DFT results

- ordered PtGe0.5Si0.5 in Pmc21, orthorhombic: r²SCAN density of states within about 0.2 eV of the Fermi energy 0.223 states/eV per atom
- rubidium nickel trichloride in P63/mmc, hexagonal, +1% uniaxial strain along [0001]: r²SCAN largest on-site spin moment 1.575 μ_B, strain-induced change in total energy 0.330 meV atom⁻¹, uniaxial stress (+ tensile, − compressive) 0.584 GPa [lab value: unstrained RbNiCl3 (P63/mmc): ordered moment 1.6 μB (for Ni, extrapolated to 0 K)]
- PtPdGe in I-4m2, tetragonal: PET-OMat-S (machine-learned potential) elastic tensor component C44 44.85 GPa, polycrystalline Poisson's ratio ν (Hill average) 0.384, polycrystalline longitudinal sound velocity 4.121 km/s, shear sound speed (polycrystalline) 1.787 km/s, θD from the mean sound velocity 233.7 K
- ordered Ge0.5Si0.5O2 in Cc, monoclinic: PBE E_rel (reference: Cm ordering, 75% unlike pairs) -4.024 meV atom⁻¹
- Hf10CrSb5 in I422, tetragonal: PBE a 11.02 Å, cell length c 5.579 Å
- tin(II) oxide in Pmn21, orthorhombic, +1% uniaxial strain along [001]: PBE+D3(BJ) a 3.342 Å, b 5.701 Å, mass density 5.942 g/cm3, average nearest-neighbor distance 2.148 Å, minimum first-shell distance around O 2.148 Å, largest O–ligand distance in the first coordination shell 2.160 Å [lab value: unstrained SnO (tetragonal, P4/nmm): density 6.446 g/cm³]
- ordered MoS0.25Se1.75 in Pm, monoclinic, -2.4% uniaxial strain along [100]: HSE06@PBE calculated Eg (direct) 1.425 eV
- BiSbSTe2, 2D form, +0.5% biaxial strain in its plane: HSE06 calculated Eg (direct) 1.431 eV
- cubic perovskite rubidium trifluoromanganate: LAK net magnetic moment μ 0.00 μB/atom
- Ca2SbH in P-6m2, hexagonal, at 6 GPa: MACE-MPA-0 (machine-learned potential) cell volume per atom 29.3 Å³ per atom
- Ca3GeSe4 in Pm-3m, cubic: PBE0 calculated Eg 1.98 eV
- MnFeCo6 in P4/mmm, tetragonal: MACE-MPA-0 (machine-learned potential) min. optical phonon freq. at Γ (imag. as negative) 131.5 cm⁻¹
- TaNbO5 in Pm, monoclinic, -2% biaxial strain in the (001) plane: PET-MAD-S 1.6 (machine-learned potential) strain-induced change in total energy 12.75 meV atom⁻¹, mean biaxial stress (tension positive) -6.958 GPa
- hcp palladium in P63/mmc, hexagonal: r²SCAN density of states within about 0.2 eV of the Fermi energy 2.227 states/eV per atom, isotropic shear modulus μ (Hill approximation) 30.64 GPa, Young's modulus (Voigt–Reuss–Hill average) 87.08 GPa, elastic tensor component C11 235.3 GPa, elastic tensor component C12 191.8 GPa, elastic tensor component C13 132.7 GPa [lab value: Pd (Fm-3m): shear modulus 50 GPa, Young's modulus 121 GPa]
- Ba3Ti3O8 in C2/m, monoclinic: PBE density of states within about 0.4 eV of the Fermi energy 0.307 states/eV per atom, spin polarization near EF 44.18 %, largest on-site spin moment 0.486 μ_B
- LiGaO2 in Pna21, -0.5% uniaxial strain along [010]: PBEsol cell volume per atom 10.8 Å³ per atom [lab value: unstrained LiGaO2 (Pna21): volume 10.75 Å³/atom (diffraction)]
- ordered TaSi0.5Ge0.5 in Pmmm, orthorhombic: PBE mass density 11.67 g/cm3, average nearest-neighbor distance 2.628 Å, a 3.584 Å, b 3.845 Å, cell length c 4.777 Å, average of the 4 shortest interatomic distances from the Ta site 2.628 Å
- InAsSTe2, 2D form: PBEsol average nearest-neighbor distance 2.741 Å, vertical distance between the top and bottom atoms 6.596 Å, a 3.988 Å, average of the 3 shortest interatomic distances from the As site 2.561 Å
- Ge8SSe4Te3 in Pm, monoclinic, +3% uniaxial strain along [010]: LDA harmonic average of the effective mass of holes over crystal directions 0.386 m₀
- Zr3Co3Ge2Si in P-6, hexagonal: MACE-MPA-0 (machine-learned potential) (remark: without LO-TO splitting) highest Γ-point phonon frequency 378 cm⁻¹
- HfZrTiTe6 in P3m1, trigonal, +0.75% biaxial strain in the (0001) plane: PBE+D3(BJ) a 3.844 Å, cell length c 19.38 Å, mass density 7.251 g/cm3, average nearest-neighbor distance 2.841 Å, minimum first-shell distance around Hf 2.864 Å, largest Hf–ligand distance in the first coordination shell 2.864 Å
- GeSiCSn in Pmn21, orthorhombic, -2% uniaxial strain along [001]: LDA cell volume per atom 17.4 Å³ per atom
- TiGeO4 in Cmmm, orthorhombic, on the lattice of ZrGeO4: PBEsol (remark: without LO-TO splitting) highest Γ-point phonon frequency 671 cm⁻¹
- SnSi7C8 in P3m1, +2.4% biaxial strain in the (0001) plane, other dimensions held: GFN1-xTB (tight binding) conduction-band effective mass 0.70 m₀